Simulation summary

[PBEsol] Cs2RbRhCl6 [Fm-3m]: mean atomic volume = 30.6 A^3/atom
[CAM-B3LYP] AuCuGa2Se4 [I-4]: calculated minimum vertical band gap = 3.349 eV
[r²SCAN] MgScHf2N [P4/mmm]: ρ = 8.229 g cm⁻³, mean distance to the closest neighbouring atom = 2.412 Å, lattice constant a = 4.446 Å, c-axis length = 4.494 Å, average Hf-site bond length (2 nearest neighbors) = 2.223 Å
[r²SCAN+D3(BJ)] δ-Sb2Te, (0001) biaxial strain, ε = +1% (remark: without LO-TO splitting): maximum zone-center phonon frequency (no LO-TO splitting) = 172 cm-1 [measured: Sb2Te (P-3m1): highest zone-centre phonon 162 cm⁻¹ (film, Raman at room temperature)]
[HSE06] NbAu5 [P2/m]: calculated band gap = 0.00 eV
[HSE06] TlAu2Sb [Pm] (remark: doubtful): mean Fermi speed = 10.27 10⁵ m/s
[MACE-MPA-0 (machine-learned potential)] BeAg2GeO4 [I-4]: mean atomic volume = 12.3 A^3/atom
[r²SCAN+rVV10] Hf2Ti3VN6 [P-3m1]: mean atomic volume = 10.0 A^3/atom